Computed values

Compound	Symmetry	Case	experiment	Method	Remark	Result
C7BrF4N	Pna21	at 3 GPa	C7BrF4N (Pna21) at ambient pressure: volume = 14.34 Å³/atom (180 K, diffraction)	LDA	-	volume 11.3 Å³ per atom
Pb2Cd2S3Se	Pmm2, No. 25	-	-	PBEsol	-	extinction coefficient at 193 nm 1.853
Nb2Cu5Al	Pmmm	-	-	PET-OMat-S (machine-learned potential)	-	lowest optical phonon at the zone centre (negative if imaginary) 44.18 cm⁻¹
Ti2MnFePt2Al2	P-4m2	-	-	MACE-MPA-0 (machine-learned potential)	-	formation energy -0.70 eV per atom
MgCd3SeTe3	P3m1, No. 156	-	-	M06-SX	-	calculated band gap 1.47 eV
h-BN	P63/mmc, No. 194	under uniaxial strain of -3.6% in the [1-100] direction, other dimensions fixed	unstrained BN (hexagonal, P63/mmc): band gap = 5.8 eV (direct)	GW (G₀W₀@PBE)	-	calculated band gap 5.30 eV
SnF2O3S2	P3121, No. 152	-	-	TM	doubtful: it includes the strain energy of another functional's geometry	formation energy -1.20 eV per atom
CsKInBi	R3m, No. 160	external pressure of 0.5 GPa	-	PBEsol	-	hole mass (harmonic mean over directions) 0.633 m_e
CsUZrTe5	Pmma, No. 51	shear strain of +0.75% between the [001] and [010] directions	-	PBEsol	-	mean distance to the nearest neighbour 3.077 Å; shortest distance from Zr to its first shell of neighbours 2.890 Å; longest distance from Zr to its first shell of neighbours 3.099 Å
TiTa2	P63/mmc, No. 194	-	-	PBEsol	-	volume 18.3 Å³ per atom
Ti2V2C3	C2/m, No. 12	-2.25% equibiaxial strain in (001), other strain components zero	-	GFN1-xTB (tight binding)	-	energy relative to the unstrained cell 15.00 meV/atom; mean in-plane stress, positive in tension -12.29 GPa
Ta3GeN	Cmcm, No. 63	-	-	LDA	-	density of states within about 0.2 eV of the Fermi level 0.444 states/eV per atom
Au2CoSn	Fm-3m	-	-	HSE06	not the ground state	calculated band gap 0.00 eV
CsRbNbCl4Br2	I-4m2	-	-	PBEsol+DMFT	-	largest lasting moment of a d shell in the paramagnet 0.929 μB; largest instantaneous moment of a d shell 1.617 μB
AuCu2GeTe4	I-42m, No. 121	biaxial ε∥ = +3%, (001) plane	-	LDA	-	density of states within about 0.2 eV of the Fermi level 0.518 states/eV per atom
NbCoNi2Si5	Imm2, No. 44	-	-	SOGGA11	-	density of states within about 0.2 eV of the Fermi level 0.369 states/eV per atom
Ti3Ru4	I4/mmm, No. 139	in the Ti3Cu4 lattice	-	r2SCAN	-	density of states within about 0.2 eV of the Fermi level 0.862 states/eV per atom
Ce2ZnNiN	P4/mmm, No. 123	-	-	r2SCAN	-	volume 18.3 Å³ per atom
C14H12O8S4	P-1	-0.5% uniaxial strain along [001]	-	r²SCAN+D3(BJ)	-	longest distance from S to its first shell of neighbours 1.759 Å
B2 NiMn	-	uniaxially strained by -1% along [001]	unstrained NiMn (Pm-3m): volume = 13.23 Å³/atom (diffraction)	HSE06	-	volume 12.9 Å³ per atom
Ti6C3N2	C2/m, No. 12	-3% equibiaxial strain in (010), other strain components zero	-	vdW-DF	-	calculated band gap 0.00 eV
LuNiPb	P63mc	-	-	r2SCAN	-	volume 20.6 Å³ per atom
CdMnSSe	Pmm2	-	-	HSE06	-	largest spin moment on one atom 4.502 μB
Hg4Se3Te	R3m, No. 160	-	-	r²SCAN+rVV10	doubtful: it includes the strain energy of another functional's geometry	formation energy -0.19 eV per atom